Calculated properties

Within r2SCAN+SOC, PaIr3 (Pm-3m) (-1.2% biaxial strain in the (001) plane) is found to have a volume of 16.5 Å³/atom. When unstrained PaIr3 (Pm-3m) is measured, the volume is 16.57 Å³/atom (diffraction).
trigonal ordered Mg0.5Zn0.5O (No. 156) was studied in PW91, where its electron effective mass equals 0.26 m_e.
BaTiO3 (Amm2) (-0.8% biaxial strain in the (001) plane) was studied in PBE0, where its computed smallest direct gap equals 4.640 eV. When unstrained BaTiO3 (tetragonal, P4mm) is measured, the smallest direct gap is 3.13 eV (single crystal, 298 K, from k^2 extrapolation, optical absorption edge).
RbSb2 (Fd-3m) was studied in PET-OMAD-S (machine-learned potential), where its shear modulus (Hill average) equals 17.44 GPa, its Young's modulus (Hill average) equals 44.92 GPa, its elastic constant C11 equals 56.89 GPa, its elastic constant C12 equals 24.55 GPa, its elastic constant C44 equals 18.33 GPa and its Poisson's ratio (Hill average) equals 0.288.
monoclinic ScVMo2 (No. 10) was studied in revPBE, where its formation energy equals 0.13 eV/atom.
Within PBE, rhombohedral AgIn (No. 166) is found to have a formation energy of 0.02 eV/atom.
Within MACE-MPA-0 (machine-learned potential), trigonal ordered In0.5Ga0.5N (No. 156) is found to have a shear modulus (Hill average) of 62.05 GPa, a Young's modulus (Hill average) of 158.2 GPa, an elastic constant C11 of 191.8 GPa, an elastic constant C12 of 70.99 GPa, an elastic constant C13 of 65.03 GPa and an elastic constant C33 of 278.9 GPa.
rhombohedral Mg2TiGeO6 (No. 146) (+1.5% biaxial strain in the (0001) plane) was studied in PBE0, where its computed smallest direct gap equals 5.725 eV.
rhombohedral NbTaCSi (No. 160) was studied in PBE, where its density of states within about 0.2 eV of the Fermi level equals 0.680 states/eV per atom and its mean Fermi velocity equals 4.919 10⁵ m/s.
rutile GeO2 (P42/mnm) (at 10 GPa) was studied in r2SCAN, where its computed band gap equals 2.73 eV. Experiment gives GeO2 (rutile, P42/mnm) at ambient pressure a band gap of 4.68 eV (10 K, optical absorption).
Within LDA+U, trigonal CoZnOS (No. 156) (+2.4% biaxial strain in the (0001) plane) is found to have a magnetic moment of 0.75 μB/atom.
Within GFN1-xTB (tight binding), wurtzite indium(III) arsenide (No. 186) (at 1 GPa) is found to have a volume of 27.6 Å³/atom. When InAs (F-43m) at ambient pressure is measured, the volume is 27.79 Å³/atom (diffraction).
cubic Cs2TlLaCl6 (No. 225) was studied in RPBE, where its volume equals 41.6 Å³/atom.
Within MACE-MPA-0 (machine-learned potential), monoclinic TiSiO4 (titanium orthosilicate) (No. 5) (+1.5% biaxial strain in the (001) plane, other dimensions held) is found to have a mean in-plane stress, positive in tension of 1.263 GPa.
monoclinic InB4Sb5 (No. 8) was studied in PBEsol, where its density equals 6.264 g/cm³, its mean distance to the nearest neighbour equals 2.321 Å, its lattice constant a equals 12.81 Å, its lattice constant b equals 3.774 Å, its lattice constant c equals 9.576 Å and its β of the conventional cell equals 118.6 °.
Within PBE, tetragonal tungstic oxide (No. 129) is found to have a volume of 14.3 Å³/atom. Measurements on it find a volume of 13.83 Å³/atom (diffraction).
monoclinic ZrWN (No. 8) was studied in r2SCAN, where its density equals 11.60 g/cm³, its mean distance to the nearest neighbour equals 2.128 Å, its lattice constant a equals 5.365 Å, its lattice constant b equals 9.230 Å, its lattice constant c equals 5.015 Å and its β of the conventional cell equals 90.09 °.
monoclinic YIn2N3 (No. 15) was studied in PBEsol, where its electron effective mass equals 0.14 m_e.
orthorhombic ReSnS2Te2 (No. 44) (+0.5% biaxial strain in the (100) plane) was studied in r2SCAN, where its longest distance from Te to its first shell of neighbours equals 3.092 Å and its strain normal to the (100) plane equals -0.168 %.
Within r2SCAN, orthorhombic TaMoSn2S8 (No. 25) (-0.5% biaxial strain in the (010) plane) is found to have a density of states within about 0.4 eV of the Fermi level of 0.323 states/eV per atom.
Within LDA, hexagonal Zn4InScO7 (No. 194) is found to have an electron effective mass of 0.20 m_e.
Within r2SCAN, HfTiGe2Si2 (C2) (+1.6% uniaxial strain along [001]) is found to have a density of states within about 0.2 eV of the Fermi level of 0.328 states/eV per atom, an energy relative to the unstrained cell of 3.634 meV/atom and a uniaxial stress, positive in tension of 4.586 GPa.
tetragonal Fe4RhCo3 (No. 123) was studied in PBEsol, where its volume equals 11.5 Å³/atom.
Within PET-OMAD-S (machine-learned potential), cubic ordered In0.25Al0.75As (No. 215) (+0.75% uniaxial strain along [001]) is found to have an energy relative to the unstrained cell of 0.257 meV/atom and a uniaxial stress, positive in tension of 0.445 GPa.
Within PBE+U, rhombohedral CoMnO2 (No. 166) is found to have a volume of 10.5 Å³/atom.
Within r2SCAN, cubic Ba2RuSnO6 (No. 225) (at 6 GPa) is found to have a volume of 13.1 Å³/atom.
FeNiO2 (P4/mmm) (-1.5% biaxial strain in the (001) plane) was studied in r2SCAN+rVV10, where its magnetic moment equals 1.50 μB/atom.
Within PBE, monoclinic AgAu3Cu2Sn2 (No. 6) is found to have a volume of 18.7 Å³/atom.
PbTaO3 (Pm-3m) was studied in PBEsol, where its density of states within about 0.2 eV of the Fermi level equals 0.428 states/eV per atom.
tetragonal Ti2Ru4RhAl3 (No. 99) (-2.25% biaxial strain in the (110) plane) was studied in PBEsol, where its lattice constant a equals 3.009 Å, its lattice constant c equals 14.59 Å, its density equals 8.604 g/cm³, its mean distance to the nearest neighbour equals 2.528 Å, its shortest distance from Rh to its first shell of neighbours equals 2.566 Å and its longest distance from Rh to its first shell of neighbours equals 3.009 Å.
rhombohedral Ca3FeCoO6 (No. 167) was studied in r2SCAN, where its magnetic moment equals 0.81 μB/atom.
α-quartz SiO2 (P3221) (-2% biaxial strain in the (0001) plane) was studied in non-SCC DFTB (tight binding), where its volume equals 11.8 Å³/atom. In the lab, unstrained SiO2 (P3221) shows a volume of 12.56 Å³/atom (diffraction).